When the (0001) facet of rhombohedral thorium nitride fluoride (R-3m) is calculated with band alignment in G0W0 (on r2SCAN's bands), the ionization energy (G0W0) is 4.92 eV and the EA (G0W0) is 1.09 eV.
When the (101) surface of PbF4 (I41/amd) is calculated with band alignment in G0W0 (on r2SCAN's bands), the ionization energy (G0W0) is 12.18 eV and the G0W0 electron affinity of the most stable surface is 8.27 eV.
We ran G₀W₀@r2SCAN, with the vacuum from r2SCAN on the (0001) facet of trigonal TiTlSbO6 (P312) and found that its ionization energy (G0W0) is 8.52 eV and its EA (G0W0) is 5.47 eV.
When the (10-1) surface of PbZrSi2O8 (C2/m) is calculated with band alignment in G0W0 (on r2SCAN's bands), the ionization energy (G0W0) is 9.47 eV and the G0W0 electron affinity of the most stable surface is 5.93 eV.
When the (001) facet of monoclinic Y2O5Se (P21/m) is calculated with band alignment in G0W0 (on r2SCAN's bands), the ionization energy (G0W0) is 7.68 eV and the G0W0 electron affinity of the most stable surface is 1.34 eV.
When the (001) facet of monoclinic InTlBr4Cl2 (C2) is calculated with band alignment in G0W0 (on r2SCAN's bands), the ionization energy (G0W0) is 8.80 eV and the G0W0 electron affinity of the most stable surface is 5.24 eV.
When the (010) facet of monoclinic TlYO8N2 (P2/c) is calculated with band alignment in G0W0 (on r2SCAN's bands), the ionization energy (G0W0) is 9.38 eV and the G0W0 electron affinity of the most stable surface is 6.12 eV.
When the (010) facet of orthorhombic sodium cadmium chloride (Na2CdCl4) (Pbam) is calculated with band alignment in G0W0 (on r2SCAN's bands), the ionization energy (G0W0) is 9.40 eV and the G0W0 electron affinity of the most stable surface is 2.87 eV.
When the (01-12) surface of delafossite AgCoO2 (R-3m) is calculated with band alignment in G0W0 (on r2SCAN's bands), the ionization energy (G0W0) is 5.50 eV and the G0W0 electron affinity of the most stable surface is 3.97 eV.
When the (010) facet of orthorhombic TlBiO8N2 (I212121) is calculated with band alignment in G0W0 (on r2SCAN's bands), the ionization energy (G0W0) is 9.44 eV and the G0W0 electron affinity of the most stable surface is 6.37 eV.
We ran band alignment in G0W0 (on r2SCAN's bands) on the (10-14) surface of TlBO3 (R-3c) and found that its ionization energy (G0W0) is 8.22 eV and its EA (G0W0) is 5.61 eV.
When the (111) facet of spinel zinc aluminum selenide (atoms: as cut) is calculated with band alignment in G0W0 (on r2SCAN's bands), the ionization energy (G0W0) is 6.29 eV and the EA (G0W0) is 3.25 eV.
We ran band alignment in G0W0 (on r2SCAN's bands) on the (120) facet of tetragonal thallium zinc gallium sulfide (TlZn2Ga3S8) (P-4) and found that its ionization energy (G0W0) is 7.68 eV and its G0W0 electron affinity of the most stable surface is 4.64 eV.
When the (001) surface of BiTiO3Br (C2/m) is calculated with band alignment in G0W0 (on r2SCAN's bands), the ionization energy (G0W0) is 7.99 eV and the G0W0 electron affinity of the most stable surface is 3.93 eV.
We ran band alignment in G0W0 (on r2SCAN's bands) on the (010) surface of LiGaO2 (Pmc21) and found that its ionization energy (G0W0) is 8.14 eV and its G0W0 electron affinity of the most stable surface is 2.06 eV.
We ran band alignment in G0W0 (on r2SCAN's bands) on the (01-12) facet of rhombohedral ordered Mg0.5Hg0.5O (R-3m) and found that its ionization energy (G0W0) is 7.17 eV.
When the (110) facet of chalcopyrite CuBSe2 (I-42d) is calculated with band alignment in G0W0 (on r2SCAN's bands), the ionization energy (G0W0) is 5.43 eV and the EA (G0W0) is 3.18 eV.
When the (001) facet of tetragonal InSr2O3Cl (P4/nmm) is calculated with band alignment in G0W0 (on r2SCAN's bands), the ionization energy (G0W0) is 7.05 eV and the G0W0 electron affinity of the most stable surface is 2.68 eV.
We ran band alignment in G0W0 (on r2SCAN's bands) on the (100) facet of tetragonal BaLi2GeS4 (I-42m) and found that its ionization energy (G0W0) is 7.75 eV and its G0W0 electron affinity of the most stable surface is 3.71 eV.
When the (100) facet of monoclinic ordered GeSe0.5S0.5 (P21/m) is calculated with band alignment in G0W0 (on r2SCAN's bands), the ionization energy (G0W0) is 5.49 eV and the G0W0 electron affinity of the most stable surface is 3.77 eV. Measurements on GeSe0.5S0.5 (alloy, Pnma) find an ionisation energy of 5.6 eV (XPS).
When the (11-20) facet of rhombohedral lead zinc tin oxide (PbZn4Sn3O12) (R3) is calculated with band alignment in G0W0 (on r2SCAN's bands), the ionization energy (G0W0) is 8.95 eV and the G0W0 electron affinity of the most stable surface is 6.23 eV.
We ran band alignment in G0W0 (on r2SCAN's bands) on the (001) facet of alphaII-oxovanadium(V) phosphate and found that its ionization energy (G0W0) is 9.05 eV and its G0W0 electron affinity of the most stable surface is 5.48 eV.
When the (100) facet of tetragonal mercury indium gallium sulfide (Hg3In2Ga4S12) (I-4) is calculated with band alignment in G0W0 (on r2SCAN's bands), the ionization energy (G0W0) is 7.60 eV and the G0W0 electron affinity of the most stable surface is 4.88 eV.